First-principles data

We ran LDA on plattnerite (PbO2) (biaxial ε_∥ = +1.2%, (100) plane) and found that its volume is 13.8 Å³/atom. As measured, unstrained PbO2 (P42/mnm) has a volume of 13.88 Å³/atom (diffraction).
We ran r2SCAN-L on CsKGa2S4 (cesium potassium gallium sulfide) (space group I422, No. 97) and found that its volume is 25.6 Å³/atom.
We ran rev-vdW-DF2 on AuGaSTe (space group I212121, No. 24) and found that its calculated band gap is 0.00 eV.
When HfZrCB (space group P4/mmm) is calculated with r2SCAN, the bulk modulus is 202 GPa.